First-principles data

VNbO4 (Cmmm) by revPBE → magnetic moment 0.3 μB/atom
Ba3Ru2SnO9 (Cmmm) by PBEsol → magnetic moment 0.3 μB/atom
MnO2 (P42nm), at 4 GPa by r²SCAN+rVV10 → magnetic moment 0.0 μB/atom
PtNi2 (P21/m), in the ferromagnetic phase by WC → magnetic moment 0.6 μB/atom
Hf2WVO8 (Cmmm), -1% biaxial strain in the (100) plane by PBEsol → magnetic moment 0.2 μB/atom
Gd2RuMnO6 (Fm-3m), in the unit cell of La2RuMnO6 by PBE+U → magnetic moment 1.9 μB/atom
YFe3GaBi (P-6m2), +3% uniaxial strain along [1-100], other dimensions held by PBEsol → magnetic moment 0.0 μB/atom
CaCr2PAs (P3m1), pressure: 4 GPa by PBEsol → magnetic moment 0.1 μB/atom
tetragonal SrRuO3 (I4/mcm), biaxially strained by -3% in the (001) plane by LAK → magnetic moment 0.4 μB/atom [experiment: unstrained SrRuO3 (GdFeO3-type orthorhombic perovskite, Pnma): saturation moment per atom 0.32 μB (approximate)]
tetrataenite (NiFe), +1.5% axial strain along [001] at fixed cross-section by WC → magnetic moment 1.6 μB/atom [experiment: unstrained Fe0.5Ni0.5 (alloy, Fm-3m): saturation moment per atom 1.56 μB (single crystal, 300 K, disordered, volume magnetization)]
γ-HMnO2, pressure: 8 GPa by r2SCAN → magnetic moment 0.0 μB/atom
MgFeSiO4 olivine by r2SCAN → magnetic moment 0.0 μB/atom
Li7Mn4CoO12 (C2), biaxially strained by +1% in the (001) plane by LDA (remark: not the ground state) → magnetic moment 0.6 μB/atom
VTi2ZrN4 (P2/m), +1% biaxial strain in the (010) plane by PBEsol → magnetic moment 0.1 μB/atom
Fe2PtNi (Cmmm) by LDA → magnetic moment 1.6 μB/atom
Mn2SeTe (P2/m) by PBEsol → magnetic moment 0.0 μB/atom
BeMn2GeO4 (C2221) by PBE+U → magnetic moment 0.0 μB/atom
pyrochlore Y2Mn2O7 by LDA+U → magnetic moment 0.5 μB/atom [experiment: saturation moment per atom 0.4818 μB (powder, 5 K, magnetization versus field)]
FeCoB2 (I-4m2) by SCAN → magnetic moment 0.5 μB/atom
cementite (Fe3C) (Pnma), -1% uniaxial strain along [001] by PBE → magnetic moment 1.4 μB/atom [experiment: unstrained Fe3C (cementite, Pnma): saturation moment per atom 1.2 μB (291 K, average per Fe atom at 18 C)]
CdV2As2O10 (Fdd2) by PBE+U → magnetic moment 0.1 μB/atom
Na2NiAlF7 weberite, shear strain of +2.4% between the [100] and [001] directions by HSE06 → magnetic moment 0.2 μB/atom [experiment: unstrained Na2NiAlF7 (Imma): saturation moment per atom 0.00755 μB (spontaneous moment, extrapolated to 0 K, magnetisation)]
Ag2NiGeO4 (Pmm2) by vdW-DF2 → magnetic moment 0.1 μB/atom
FeNiP (Pm), -2% biaxial strain in the (010) plane by PBE → magnetic moment 0.4 μB/atom